DFT results

| Formula | Symmetry | System | Method | Remark | Result | lab value |
|---|---|---|---|---|---|---|
| Nb4GeC2Sb | P-6m2 | (11-20) surface, 6.5 Å film | r2SCAN+SOC | - | work function 4.06 eV | - |
| Pb2SeTe | No. 123 | Br on the Se site (Br_{Se}) (site 1 of 2), 1 out of 6 | LAK | doubtful | calculated widest gap near the Fermi level 0.717 eV | undoped PbSe0.5Te0.5 (alloy, Fm-3m): band gap 0.3 eV (300 K, optical gap) |